Simulation summary

compound  space group  case  observed  theory  remark  result
GaIn3O6  R3  -  -  r2SCAN  -  D_calc 7.125 g/cm³; average nearest-neighbour interatomic distance 2.045 Å; a 5.380 Å; length of lattice vector c 14.23 Å; average nearest-neighbor distance at the 6-coordinate Ga site 2.022 Å
Ge3NiPd2Ti3  Amm2  uniaxial [100] strain of +4.5%  -  PBEsol  -  volume 15 Å³ per atom
AlBP2  R3m  at 3 GPa  -  PET-OMAD-S (machine-learned potential)  -  volume 15 Å³ per atom
GePdZr  P-6m2  -  -  WC  -  calculated bandgap 0.0 eV
GeLi2Te4Zn  I-42m  -  -  r2SCAN  doubtful  low-frequency dielectric constant 10
K2HSCl  P21/m  -  -  vdW-DF3-opt1  -  ΔE_f -1.4 eV per atom
Ac4N2Se3  C2/m  -  -  PBEsol  without LO-TO splitting  highest optical phonon frequency at Γ 542 cm^-1
Ta2TiW  Fm-3m  -  -  PBEsol  -  volume 17 Å³ per atom
LiMg2Ni  P4/mmm  -  -  PET-OMat-S (machine-learned potential)  -  elastic tensor component C44 39.62 GPa; Hill-averaged Poisson ratio 0.284; polycrystalline longitudinal sound velocity 5.509 km s⁻¹; transverse elastic wave velocity in the polycrystal 3.024 km s⁻¹; Debye temperature from elastic constants 399.6 K
C15 Cr2Ti  -  uniaxial [111] strain of +0.5%  -  PBEsol  without LO-TO splitting  highest optical phonon frequency at Γ 423 cm^-1
AuIn2  I4/mcm  -  AuIn2 (Fm-3m): band gap 0 eV (a metal, no gap)  sX-LDA  -  calculated bandgap 0.0 eV
CdHgSe2  Cm  +1.5% biaxial strain in the (001) plane, other dimensions held  -  HSE06  -  calculated bandgap 0.6 eV
MgLaPdAg  R3m  -  -  r2SCAN+D3(BJ)  -  DOS within ~0.2 eV of E_F 0.532 states/eV per atom; ⟨v_F⟩ 5.427 10⁵ m/s
BiInO7Y2  Ama2  -  -  r2SCAN  without LO-TO splitting  highest optical phonon frequency at Γ 721 cm^-1
CoHf4Pt  P4/mmm  -  -  PBEsol  -  DOS within ~0.2 eV of E_F 0.750 states/eV per atom; spin polarisation of the electronic states near the Fermi level -12.93 %; Voigt–Reuss–Hill shear modulus 58.89 GPa; isotropic Young's modulus in the Voigt–Reuss–Hill (VRH) scheme 156.6 GPa; elastic tensor component C11 243.1 GPa; elastic tensor component C12 105.9 GPa
dilithium peroxide (LiO)  P4_2/mnm  at 12 GPa  LiO (P63/mmc) at ambient pressure: volume 8.47 Å³/atom (diffraction)  r2SCAN  -  volume 8 Å³ per atom